formula & space group & case & method & result & measured \\
\hline
hexagonal LiTaTe$_{2}$ & P6$_{3}$/mmc & - & SevenNet-0 (machine-learned potential) & volume 23 Å³ per atom & - \\
monoclinic LaCoNiGa$_{5}$ & C2/m & - & PBEsol & theoretical band gap 0.0 eV & - \\
orthorhombic C$_{2}$HCl$_{5}$ & Pnma & at 2 GPa & MACE-MPA-0+D3(BJ) (machine-learned potential) & volume 18 Å³ per atom & - \\
trigonal Al$_{3}$Cu$_{3}$SeS$_{5}$ & P31m & with the lattice vectors of Sc$_{3}$Cu$_{3}$SeS$_{5}$ & r2SCAN & hole mass (harmonic mean over directions) 1.165 m_e & - \\
trigonal RuCo$_{2}$NiSi$_{2}$ & P3m1 & - & r2SCAN & density of states within about 0.2 eV of the Fermi level 0.657 states/eV per atom; spin polarisation near the Fermi level -28.89 %; largest spin moment on one atom 0.969 μB & - \\
Ba5Hf4Te13 & I4/mmm & - & MACE-MPA-0 (machine-learned potential) & energy of formation -1.2 eV per atom & - \\
trigonal YCuTe$_{2}$ & P-3m1 & - & TASK & theoretical band gap 0.8 eV & band gap 0.6 eV (low-temperature trigonal, ceramic) \\
tetragonal NbAg$_{3}$ & P4/nmm & - & LDA & volume 16 Å³ per atom & - \\
trigonal YNi$_{2}$O$_{6}$ & P-31m & - & RPA@r2SCAN & energy of formation -1.5 eV per atom & - \\
tetragonal ordered Hf$_{0.5}$Zr$_{0.5}$Pd$_{3}$ & P4/mmm & - & PET-OMat-S (machine-learned potential) & volume 16 Å³ per atom & - \\
Co5Ru2 & C2/m & - & PBEsol & net moment 0.3 μB per atom & - \\
tetragonal TaCr$_{8}$ & I4/mmm & - & r2SCAN & volume 12 Å³ per atom & - \\